TlGaAl₃O₈ (Cm) was studied in r2SCAN, where its D_calc equals 5.848 g/cc, its average nearest-neighbor distance equals 1.889 angstrom, its lattice parameter a equals 10.43 angstrom, its b-axis length equals 5.771 angstrom, its lattice constant c equals 4.965 angstrom and its conventional unit cell angle β equals 113.3 deg.
Within HSE06, RuTaO₄ (P2/c) is found to have a largest local magnetic moment (spin contribution) of 0.744 μ_B.
Within LDA, PdS (P63/mmc) (+2% biaxial strain in the (0001) plane) is found to have a cell volume per atom of 15.7 Å³ per atom. As measured, unstrained PdS (P42/m) has a volume of 17.07 Å³/atom (diffraction).
Within MS2, MgScTa (I4mm) is found to have a formation energy of 0.15 eV atom⁻¹.
Within HSE06, Hg₃Zn₂S₅ (R3m) (on the lattice of Hg3Zn2Se5) is found to have a computed band gap Eg of 0.71 eV.
Within r²SCAN+D3(BJ), C₂H₉N₄O₄As (Cc) (at 0.5 GPa) is found to have a frequency of the lowest Γ-point optical mode (negative values denote imaginary frequencies) of 36.77 cm^-1.
LaPdP (P6₃/mmc) was studied in vdW-DF3-opt2, where its single-crystal elastic constant C33 equals 137.5 GPa, its single-crystal elastic constant C44 equals 43.55 GPa, its Poisson's ratio (Voigt–Reuss–Hill average) equals 0.310, its polycrystalline P-wave velocity equals 4.849 km/s, its S-wave velocity of the polycrystalline material equals 2.545 km/s and its θD from the mean sound velocity equals 307.8 K.
Within HSE06, LiAgIn₂Se₄ (I4̄) is found to have a cell volume per atom of 27.3 Å³ per atom.
In₂B₂As₃Sb (Fmm2) was studied in r2SCAN, where its cell volume per atom equals 21.7 Å³ per atom.
Pb₃CdTe₄ (R3̄m) (-2.4% biaxial strain in the (0001) plane) was studied in r2SCAN, where its computed band gap Eg equals 0.31 eV.
Within SevenNet-0 (machine-learned potential), MoIr₃ (I4/mmm) is found to have a cell volume per atom of 14.8 Å³ per atom. In experiments on MoIr3 (P63/mmc), the volume is 14.29 Å³/atom (diffraction).
Within PBEsol, NiAs-type MgSe is found to have a cell volume per atom of 20.3 Å³ per atom.
VTaSe₄ (P2/c) was studied in HSE06, where its DOS spin polarization near EF equals 75.96 % and its largest local magnetic moment (spin contribution) equals 1.942 μ_B.
Within B1WC, Na2CuAsO4 (P1) (on the lattice of Ag2CuAsO4) is found to have a computed band gap Eg of 2.13 eV.
trirutile Ta₂VO₆ (+2% biaxial strain in the (100) plane) was studied in LDA+U (remark: not the ground state), where its net spin moment equals 0.33 μB/atom.
InScBi (P4/nmm) was studied in WC (remark: doubtful: it includes the strain energy of another functional's geometry), where its formation energy equals -0.37 eV atom⁻¹.
Mg₂Pt₂Si₃ (C2/m) was studied in BLYP (remark: doubtful: it includes the strain energy of another functional's geometry), where its formation energy equals -0.40 eV atom⁻¹.
CrSn (P2₁3) (on the lattice of CrGe) was studied in v2-sregTM, where its N(E) within ~0.2 eV of EF equals 0.727 states/eV per atom, its DOS spin polarization near EF equals 35.01 % and its largest local magnetic moment (spin contribution) equals 0.989 μ_B.
LiSc₂OsO₆ (P2₁/c) (+0.5% biaxial strain in the (001) plane) was studied in PBEsol, where its largest local magnetic moment (spin contribution) equals 1.956 μ_B, its strain-induced change in total energy equals 0.351 meV atom⁻¹ and its average in-plane stress (tensile positive) equals 1.197 GPa.
LiBa₂CuSb₂ (P6̄m2) was studied in PBEsol (remark: doubtful: the gap is so narrow that the bands may be inverted), where its directional harmonic mean hole mass ⟨1/mh*⟩⁻¹ equals 0.124 mₑ.
LaInCu₂Te₄ (P2/m) was studied in PBEsol, where its formation energy equals -0.51 eV atom⁻¹.
Within rMS-RPBEl, In₂Sc₃Ga₂P₇ (I4mm) is found to have a N(E) within ~0.4 eV of EF of 0.323 states/eV per atom.
ScAg₂O₄ (I4₁/a) was studied in v2-sregTM (remark: doubtful: a missing or small moment may come from starting with too little spin, or none), where its N(E) within ~0.4 eV of EF equals 0.510 states/eV per atom.
Within HSE06, HfNbSe₃Te (Pm) is found to have a computed band gap Eg of 0.00 eV.
Within rVV10, C₅H₅NO₃S (P2₁/c) (at 6 GPa) is found to have a cell volume per atom of 8.2 Å³ per atom. In the lab, C5H5NO3S (P21/c) at ambient pressure shows a volume of 10.26 Å³/atom (298 K, diffraction).
Within HSE06, Ga2SiSe (Aem2) is found to have a computed band gap Eg of 0.94 eV.
Within r2SCAN, In₆N₄PAs (P3m1) (+2% biaxial strain in the (0001) plane) is found to have a lattice parameter a of 3.815 angstrom, a lattice constant c of 18.51 angstrom, a D_calc of 6.057 g/cc, an average nearest-neighbor distance of 2.243 angstrom, a minimum first-shell coordination distance d_min of P of 2.451 angstrom and a maximum first-shell bond length around phosphorus of 2.574 angstrom.
TbInS2 (R-3m) was studied in HSE06, where its net spin moment equals 1.50 μB/atom.
In₇P₄As₃ (R3m) (R3m order with 29% unlike pairs) was studied in r²SCAN+rVV10, where its effective mass of electrons equals 0.04 mₑ.
Within PET-OMat-S+D3(BJ) (machine-learned potential), beta-Bi₂O₃ is found to have a single-crystal elastic constant C44 of 30.01 GPa, a Poisson's ratio (Voigt–Reuss–Hill average) of 0.099, a polycrystalline P-wave velocity of 2.789 km/s, a S-wave velocity of the polycrystalline material of 1.860 km/s and a θD from the mean sound velocity of 236.0 K. Experimentally, Bi2O3 (α, P21/c) has a Debye temperature of 316 K.
Within rev-vdW-DF2, Mn₂Cl₂BrI (R3m) is found to have a cell volume per atom of 26.0 Å³ per atom.
Cd₂ZnS₂Se (I4mm) was studied in r2SCAN, where its median energy of optical transitions equals 4.740 eV.